Calculated properties

Calculations on TaSn2PtS8 in P2/m, #10 (-0.5% isotropic strain within the (001) plane) with rev-vdW-DF2 (remark: doubtful: the average over energy may be far from the value at the Fermi level itself, and can even change the other way) yield a D(E) averaged from about 0.4 eV below to about 0.4 eV above EF of 0.248 states/eV per atom.
With EAM (force field), we obtain for Pt3Ni4 in R3, #146 an elastic stiffness constant C44 of 46.70 GPa, a νH of 0.378, a longitudinal wave velocity of the polycrystalline aggregate of 4.194 km/s, a transverse sound velocity vt of the polycrystalline aggregate of 1.858 km/s and an elastic Debye temperature θD of 270.7 K.
When As (R-3m) is measured, the highest zone-centre phonon is 256 cm⁻¹ (at room temperature, by Raman spectroscopy, on a single crystal). Calculations on gray As in R-3m (+2.4% biaxial strain in the (0001) plane) with rev-vdW-DF2 (remark: without LO-TO splitting) yield a top zone-centre optical mode of 222 cm⁻¹.
Calculations on MoPd3 in Pm-3m, #221 with mBEEF yield a net magnetization of 0.0 μB/atom.
In the lab, FeSi (P213) shows a band gap of 0.06 eV (cubic, approximate, below 100 K; gap closes at higher temperature). Calculations on ε-FeSi in P213 with HSEsol yield a theoretical E_gap of 1.4 eV.
With r2SCAN, we obtain for Fe2Ga2O5 in P-3m1 (no spin) a theoretical E_gap of 0.0 eV.
With r2SCAN, we obtain for HgIn4P4Se in R3m (on the lattice of HgIn4P4S) a mh* (harmonic average over directions) of 0.186 m0.
With PBEsol, we obtain for CoPdAuAgSn4 in Cm an average distance from the Pd site to its 8 nearest neighbors of 2.718 Å.
Calculations on BaCo4O7 in P6_3/m, #176 with SevenNet-0 (machine-learned potential) (remark: not the ground state) yield an elastic stiffness constant C44 of 24.41 GPa, a νH of 0.335, a longitudinal wave velocity of the polycrystalline aggregate of 4.718 km/s, a transverse sound velocity vt of the polycrystalline aggregate of 2.353 km/s and an elastic Debye temperature θD of 338.1 K.
With AM05, we obtain for BaSrMg2In6 in C222, #21 (-1.5% isotropic strain within the (001) plane) a D(E) averaged from about 0.2 eV below to about 0.2 eV above EF of 0.311 states/eV per atom.
With rev-vdW-DF2, we obtain for WTa2S2Te4 in P3m1, #156 a heat of formation of -0.4 eV/atom.
With BEEF-vdW, we obtain for CS2 in Pbcn, #60 (remark: doubtful) a me* of 1.97 m0.
Calculations on FeRh4ZnSn2 in P4/mmm with rVV10 (remark: not the ground state) yield a volume of 16 Å3/atom.
Calculations on C8H6N2O2Te4 in P-1, #2 (+3% isotropic strain within the (010) plane) with rVV10 (remark: doubtful: the cell isn't fully relaxed) yield a strain energy of 2.128 meV atom⁻¹ and a direction-averaged in-plane stress σip (positive for tension) of 0.717 GPa.
With mTASK, we obtain for AuInGeSe2S2 in C2, #5 (uniaxially strained by -1.6% along [100]) (remark: doubtful) a mh* (harmonic average over directions) of 0.440 m0.
Calculations on Ti4TaC5 in I4/m (at 5 GPa) with HSE06 yield a volume of 10 Å3/atom.
With HSE03, we obtain for Sr2Ni6Sn in C2/m, #12 (uniaxially strained by -0.5% along [100]) a volume of 17 Å3/atom.
With SevenNet-0 (machine-learned potential), we obtain for LaCeCu2Si2 in P-3m1, #164 a volume of 21 Å3/atom.
Experiment gives unstrained GeO2 (amorphous) an optical gap of 5.6 eV (absorption edge, fused glass). Calculations on α-PbO2-type GeO2 (-3% isotropic strain within the (010) plane) with HSE06 yield a theoretical E_gap of 4.5 eV.
With LDA, we obtain for Sn2Te3 in R-3m, #166 a D(E) averaged from about 0.2 eV below to about 0.2 eV above EF of 0.396 states/eV per atom.
Calculations on Ru7Pb3 in C2/m with PET-OMAD-S (machine-learned potential) yield a volume of 16 Å3/atom.
Calculations on Rb4HClBr2 in P2/m, #10 with PET-OMAD-S (machine-learned potential) yield a volume of 36 Å3/atom.
Calculations on Ti9Mn3CN2 in P-3m1, #164 with optPBE-vdW (remark: doubtful: it includes the strain energy of another functional's geometry) yield a heat of formation of -0.6 eV/atom.
With rVV10, we obtain for C2H6Br5SeTa in Cmc2_1, #36 a mh* (harmonic average over directions) of 2.064 m0.
Experimentally, Al (Fm-3m) has a volume of 16.41 Å³/atom (diffraction). With r2SCAN, we obtain for dhcp Al a volume of 16 Å3/atom.
Calculations on Mo5Ag3 in Cmm2, #35 with optB86b-vdW yield a D(E) averaged from about 0.2 eV below to about 0.2 eV above EF of 0.730 states/eV per atom.
Measurements on unstrained ZnTe (P63mc) find a volume of 27.59 Å³/atom (diffraction). Calculations on wurtzite ZnTe in P6_3mc, #186 (-3% isotropic strain within the (11-20) plane) with Stillinger-Weber (force field) yield a volume of 27 Å3/atom.
Calculations on a 2D sheet of HfTaS2Se2 (biaxial strain ε∥ = +2.4%) with LDA yield a D(E) averaged from about 0.2 eV below to about 0.2 eV above EF of 0.361 states/eV per atom, a strain energy of 12.66 meV atom⁻¹ and an average in-plane stress (tensile positive) of 2.306 N/m.
With r2SCAN, we obtain for Al4InGaP4As2 in Cm, #8 (uniaxially strained by +3% along [001]) a mh* (harmonic average over directions) of 0.273 m0, a strain energy of 7.433 meV atom⁻¹ and a σ_uniaxial (tensile > 0) of 3.653 GPa.
Calculations on La2S2HF in Pmma, #51 with PET-MAD-S 1.6+D3(BJ) (machine-learned potential) yield a volume of 19 Å3/atom.
With RPA@r2SCAN, we obtain for WVSiGe3 in C2, #5 a heat of formation of 0.0 eV/atom.
With PBEsol, we obtain for Y2CrRu2 in Immm an elastic Debye temperature θD of 284.2 K.